Computed values

## MnFeB (space group C2/c)
r2SCAN results
B0: 186 GPa

## rhombohedral nickel vanadium chloride (NiV2Cl6) (space group No. 148)
r2SCAN+U results
B0: 18 GPa

## TiNbAs2 (space group P21/m)
r2SCAN results
B0: 132 GPa

## hexagonal iron mononitride (space group No. 186)
r2SCAN results
B0: 167 GPa
lab value: FeN (P63/mmc): bulk modulus = 185 GPa (single crystal, single-crystal synchrotron XRD in a diamond anvil cell)

## hexagonal calcium nitride (space group No. 194)
r2SCAN results
B0: 72 GPa

## full-Heusler Fe2NbAl (space group Fm-3m)
r2SCAN results
B0: 227 GPa

## orthorhombic C1 N2 Si1 (space group No. 31)
r2SCAN results
B0: 213 GPa

## hexagonal nickel vanadium silicide (Ni2VSi) (space group No. 194)
r2SCAN results
B0: 193 GPa

## triclinic yttrium titanium fluoride (Y4TiF16) (space group No. 2)
r2SCAN+rVV10 results
B0: 39 GPa

## hexagonal Ba2 H3 Nd1 O6 Ti3 (space group No. 194)
r2SCAN results
B0: 133 GPa

## Li8GeO3N2 (space group I-4m2)
r2SCAN results
B0: 102 GPa

## tetragonal Cs-Rb-In compound Cs2RbIn6 (space group No. 123)
r2SCAN results
B0: 16 GPa

## FeF3 (space group Fd-3m)
r2SCAN+U results
B0: 59 GPa
lab value: FeF3 (R-3c): bulk modulus = 12 GPa (powder, high-pressure energy-dispersive X-ray diffraction)

## L10 MnGa
r2SCAN results
B0: 101 GPa

## trigonal manganese iron nickel germanide (MnFe2NiGe2) (space group No. 164)
r2SCAN results
B0: 147 GPa

## orthorhombic zirconium iron cobalt silicide (ZrFe2Co2Si2) (space group No. 58)
r2SCAN results
B0: 172 GPa

## orthorhombic Mn-Fe-Al compound Mn2FeAl (space group No. 44)
r2SCAN results
B0: 105 GPa

## V4O7 (space group P-1)
r2SCAN+U results
B0: 217 GPa

## Mn3Co6Ge2P (space group Cmcm)
r2SCAN results
B0: 192 GPa

## LiCrHB2O6 (space group C2/c)
r2SCAN+U results
B0: 163 GPa

## cubic actinium cobalt oxide (AcCoO3) (space group No. 221)
r2SCAN+U results
B0: 179 GPa

## hexagonal tantalum iron aluminum carbide (TaFe2AlC2) (space group No. 194)
r2SCAN results
B0: 174 GPa

## tetragonal Co-Cu compound Co3Cu5 (space group No. 123)
r2SCAN results
B0: 178 GPa

## cubic Co-Zn-Al compound Co4ZnAl3 (space group No. 229)
r2SCAN results
B0: 197 GPa